When ScSe4Ti2 [C2/m] is calculated with r²SCAN, the cell volume per atom is 21.1 Å³ per atom.
We ran HSE on tetragonal LaOF [P4/nmm] and found that its cell volume per atom is 16.1 Å³ per atom. Experiment gives it a volume of 16.32 Å³/atom (diffraction).